{"compound": "CdHg4Te5", "space_group": "R3m", "method": "PET-MAD-S 1.6+D3(BJ) (machine-learned potential)", "average volume per atom [Å3/atom]": 35}
{"compound": "PtPdSi2", "space_group": "No. 26", "method": "PET-OMAD-S (machine-learned potential)", "average volume per atom [Å3/atom]": 15}
{"compound": "TaWGe4", "space_group": "No. 65", "method": "PBEsol", "average volume per atom [Å3/atom]": 15}
{"compound": "Pb2SnSe2Te", "space_group": "No. 44", "method": "PBEsol", "average volume per atom [Å3/atom]": 29}
{"compound": "2H-TaS2", "method": "PBE+D3(BJ)", "average volume per atom [Å3/atom]": 19, "experiment": "volume 19.18 Å³/atom (diffraction)"}
{"compound": "L12 AgAu3", "space_group": "Pm-3m", "method": "MACE-MPA-0 (machine-learned potential)", "average volume per atom [Å3/atom]": 18}
{"compound": "Ti4CSe", "space_group": "F222", "method": "PET-MAD-S 1.6 (machine-learned potential)", "average volume per atom [Å3/atom]": 16}
{"compound": "GeSi2C2Sn", "space_group": "No. 156", "method": "PBE+D3", "average volume per atom [Å3/atom]": 16}
{"compound": "fcc Sr", "method": "LDA", "average volume per atom [Å3/atom]": 46, "experiment": "volume 56.32 Å³/atom (diffraction)"}
{"compound": "Lu2GaAlO6", "space_group": "No. 146", "method": "PBEsol", "average volume per atom [Å3/atom]": 11}
{"compound": "FePd", "space_group": "No. 187", "method": "MACE-MPA-0 (machine-learned potential)", "average volume per atom [Å3/atom]": 14}
{"compound": "Ga3PAs2", "space_group": "No. 44", "method": "PBEsol", "average volume per atom [Å3/atom]": 22}
{"compound": "chalcopyrite CdSnP2", "space_group": "I-42d", "method": "PBEsol", "average volume per atom [Å3/atom]": 25}
{"compound": "Sc4SbAs3Se8Te4", "space_group": "No. 160", "method": "LDA", "average volume per atom [Å3/atom]": 24}
{"compound": "In3Al3Sb5P", "space_group": "No. 8", "method": "PET-OMat-S+D3(BJ) (machine-learned potential)", "average volume per atom [Å3/atom]": 30}
{"compound": "Cr4FeCoB4", "space_group": "No. 83", "method": "PBE", "average volume per atom [Å3/atom]": 9}
{"compound": "LiMg2", "space_group": "No. 164", "method": "PBEsol", "average volume per atom [Å3/atom]": 22}
{"compound": "PdCdO3", "space_group": "No. 9", "method": "PBEsol", "average volume per atom [Å3/atom]": 13}
{"compound": "GeSn2N4", "space_group": "No. 122", "method": "PBEsol", "average volume per atom [Å3/atom]": 13}
{"compound": "Ta4Nb2C3", "space_group": "Cm", "method": "MACE-MPA-0 (machine-learned potential)", "average volume per atom [Å3/atom]": 14}
{"compound": "Ni2InSb", "space_group": "No. 31", "method": "PBEsol", "average volume per atom [Å3/atom]": 16}
{"compound": "WMo2Si6", "space_group": "No. 21", "method": "PBE", "average volume per atom [Å3/atom]": 14}
{"compound": "CuPt-ordered InAs0.5Sb0.5", "space_group": "No. 160", "method": "RPBE", "average volume per atom [Å3/atom]": 35}
{"compound": "LuInTa2O8", "space_group": "P2", "method": "optB88-vdW", "average volume per atom [Å3/atom]": 13}